Simulation summary

LDA run on MoAg in Cmmm, +1% uniaxial strain along [001] finished: D(E) averaged from about 0.2 eV below to about 0.2 eV above EF = 0.676 states/eV per atom, average Fermi velocity = 5.657 10⁵ m/s
PBEsol run on rhombohedral Pb₇S₄Se₃ in R3m finished: configurational energy relative to the ordered R-3m structure containing 29% unlike pairs = 0.006 meV atom⁻¹
PBEsol run on InGaAl2P4 in P3m1 finished: computed bandgap = 1.1 eV
AM05 run on trigonal S in P3₂21 (remark: doubtful: it relaxed to a cell whose proportions differ from the given one's by over 8%) finished: shear modulus (VRH average) = 4.48 GPa, Young's modulus E in the Hill approximation = 11.02 GPa, C11 = 2.01 GPa, C12 = 0.44 GPa, C13 = 1.56 GPa; vs expt.: S (Fddd): Young's modulus = 19.5 GPa; S (amorphous, glassy): shear modulus = 2.1 GPa (273 K)
LDA run on tetragonal ordered Cs₀.₅Rb₀.₅SnBr₃ in P4/mmm finished: formation energy per atom = -1.4 eV/atom
PBEsol run on BeSc2P2Te in P-6m2 finished: formation energy per atom = -0.8 eV/atom
PBE run on BiOCl, two-dimensional structure finished: average in-plane Young's modulus of the sheet = 61.86 N/m
r²SCAN run on LiBiTeO6 in Imma finished: D_calc = 5.260 g/cc, mean NN distance = 2.008 Å, unit-cell edge length a = 7.280 Å, lattice parameter b = 7.340 Å, c-axis length = 10.39 Å, mean bond length between the Te site and its 6 nearest neighbours = 1.914 Å
HSEsol run on trigonal Pb₆S₅Se in P-3m1 finished: computed smallest valence-to-conduction band gap at the same k-point = 0.658 eV
PW91 run on monoclinic ordered MgGe₀.₅Si₀.₅N₂ in P2₁, +1% (010) biaxial strain, out-of-plane dimension fixed finished: computed bandgap = 3.3 eV
LDA run on chalcopyrite CuGaTe₂, (001)-plane biaxial strain: -1.6% (remark: doubtful: the gap is so narrow that the bands may be crossed or inverted) finished: computed smallest valence-to-conduction band gap at the same k-point = 0.074 eV; vs expt.: unstrained CuGaTe2 (chalcopyrite, I-42d): band gap = 1.23 eV
r²SCAN run on tetragonal ordered Ba₀.₅Sr₀.₅TiO₃ in I4mm (remark: doubtful) finished: mh* (harmonic average over directions) = 1.200 m0
r²SCAN run on monoclinic Cr₃MnSe₄ in P2/m, +3.6% strain applied along the [100] axis finished: D(E) averaged from about 0.2 eV below to about 0.2 eV above EF = 0.683 states/eV per atom, spin polarisation near the Fermi level = -20.08 %, maximum local spin moment = 4.059 Bohr magnetons
PBEsol run on rhombohedral ordered Sn₀.₄Si₀.₆C in R3m finished: D_calc = 4.905 g/cc, mean NN distance = 1.836 Å, unit-cell edge length a = 3.261 Å, c-axis length = 42.08 Å, average distance from the Sn site to its first coordination shell = 2.122 Å
mBJ run on monoclinic K₂SiO₃ in C2/c, in the unit cell of K₂CO₃ finished: CBM effective mass = 0.70 m0
PET-MAD-S 1.6 (machine-learned potential) run on orthorhombic Li₂YTe₂F in Cmmm finished: formation energy per atom = -1.9 eV/atom
PBE run on orthorhombic AuTe₂I in Pmma, +1.5% strain applied along the [001] axis finished: ΔE vs. the undeformed cell = 0.728 meV atom⁻¹, uniaxial normal stress (compression negative) = 0.482 GPa
GLLB-SC run on ferroelectric LiTaO₃, (0001)-plane biaxial strain: -1.2% (remark: doubtful) finished: mh* (harmonic average over directions) = 2.053 m0
r2SCAN0 run on orthorhombic InS finished: computed bandgap = 2.5 eV; vs expt.: band gap = 1.9 eV (single crystal, 300 K, optical measurements)
PBE run on MnP-type PtSi, (001)-plane biaxial strain: +2% finished: D(E) averaged from about 0.2 eV below to about 0.2 eV above EF = 0.241 states/eV per atom, ΔE vs. the undeformed cell = 9.381 meV atom⁻¹, average in-plane stress (tensile positive) = 4.715 GPa
r²SCAN run on C15 KBi₂ finished: unit-cell edge length a = 9.542 Å, D_calc = 6.988 g/cc, mean NN distance = 3.568 Å; vs expt.: a = 9.52 Å (cF24)
PET-OMat-S (machine-learned potential) run on cubic LaCoO3 in Pm-3m finished: average volume per atom = 11 Å³/atom; vs expt.: volume = 11.15 Å³/atom (diffraction)
PET-MAD-S 1.6 (machine-learned potential) run on Hf3ZrO8 in Pmm2, +0.5% uniaxial strain along [001] finished: ΔE vs. the undeformed cell = 0.282 meV atom⁻¹, uniaxial normal stress (compression negative) = 1.553 GPa
revTPSS run on Pd6Si2Ge in P3 finished: D(E) averaged from about 0.4 eV below to about 0.4 eV above EF = 0.203 states/eV per atom